{"formula": "orthorhombic MgSiN2", "sg": "Pna21", "case": "-1.2% uniaxial strain along [010]", "xc": "GGA-PBEsol", "remark": "without LO-TO splitting", "ω_max(Γ) [cm⁻¹]": 948, "measured": "unstrained MgSiN2 (wurtzite-derived orthorhombic, Pna21): highest zone-centre phonon = 1026 cm⁻¹ (powder, Raman)"}
{"formula": "cubic CsKAgScCl6", "sg": "F-43m", "xc": "optB88-vdW", "remark": "doubtful", "conduction-band effective mass [m_0]": 2.89}
{"formula": "BaSrGa4Te8", "sg": "C2", "case": "+1.5% uniaxial strain along [001]", "xc": "GGA-PBEsol", "remark": "doubtful: the gap is so narrow that the bands may be crossed or inverted", "theoretical VBM–CBM gap [eV]": 0.14}
{"formula": "trigonal Bi5SbS6", "sg": "P3m1", "xc": "PBE+D3(BJ)", "density of states N(E) averaged over approximately EF ± 0.4 eV [states/eV per atom]": 0.145}